Calculated properties

| Compound | Symmetry | System | Theory | Result | measured |
|---|---|---|---|---|---|
| stishovite (SiO2) | P42/mnm | - | HSE06@PBE | calculated largest gap near EF 7.150 eV; calculated E_gap (HOMO-LUMO) 7.150 eV | optical gap = 8.75 eV (single crystal, 290 K, optical absorption threshold) |
| Al3GaMg2O8 | C2/m | zinc substitutional on magnesium (Zn_Mg), substituted fraction x = 1/4 | PW91 | calculated largest gap near EF 3.052 eV; calculated E_gap (HOMO-LUMO) 3.052 eV | - |
| Mo2SeTe3 | P3m1 | - | PBE0@PBE | calculated largest gap near EF 1.675 eV; calculated E_gap (HOMO-LUMO) 1.675 eV | - |
| Hf2O8SiSn | Imm2 | neutral hafnium vacancy defect (v_Hf) (site 2 of 2), supercell of 24 atoms | HSE06 | calculated largest gap near EF 1.520 eV; calculated E_gap (HOMO-LUMO) 0.000 eV; net spin magnetization integrated over the cell 4 Bohr magnetons; maximum atom-resolved spin moment 0.661 Bohr magnetons | - |
| Mg3SSeTe | Imm2 | arsenic substitutional on sulfur (As_S), substituted fraction x = 1/5 | LDA | calculated largest gap near EF 1.435 eV; calculated E_gap (HOMO-LUMO) 0.127 eV | - |
| c-Hf3N4 | - | - | GGA-PBE | calculated largest gap near EF 1.031 eV; calculated E_gap (HOMO-LUMO) 1.031 eV | band gap = 2.05 eV (soft X-ray absorption and emission spectroscopy) |
| Mo3S8W | Pmm2 | selenium substitutional on sulfur (Se_S) (site 3 of 4), substituted fraction x = 1/16 | optB88-vdW | calculated largest gap near EF 0.771 eV; calculated E_gap (HOMO-LUMO) 0.771 eV | - |
| LiN3Si2 | Cmc2_1 | - | HSE03 | calculated largest gap near EF 6.259 eV; calculated E_gap (HOMO-LUMO) 6.259 eV | band gap = 6.4 eV (powder) |
| tetragonal O2Zr | - | phosphorus substitutional on oxygen (P_O), substituted fraction x = 1/16 | GGA-PBE | calculated largest gap near EF 1.340 eV; calculated E_gap (HOMO-LUMO) 0.241 eV | undoped O2Zr (tetragonal, P42/nmc): band gap = 5.8 eV |
| Ba2H3NO6 | P-62m | strontium substitutional on barium (Sr_Ba), substituted fraction x = 1/4 | MS2 | calculated largest gap near EF 2.953 eV; calculated E_gap (HOMO-LUMO) 2.953 eV | - |
| Cd2IP | P3m1 | neutral phosphorus vacancy defect (v_P), supercell of 36 atoms | HSEsol | calculated largest gap near EF 1.404 eV; calculated E_gap (HOMO-LUMO) 0.000 eV; net spin magnetization integrated over the cell 0.999 Bohr magnetons; maximum atom-resolved spin moment 0.041 Bohr magnetons | - |
| Li2ZrTeO6 | R3 | neutral Te-on-Li antisite (site 2 of 2), 40-atom cell | GGA-PBE | calculated largest gap near EF 1.785 eV; calculated E_gap (HOMO-LUMO) 0.000 eV | undoped Li2ZrTeO6 (R3): band gap = 4.06 eV |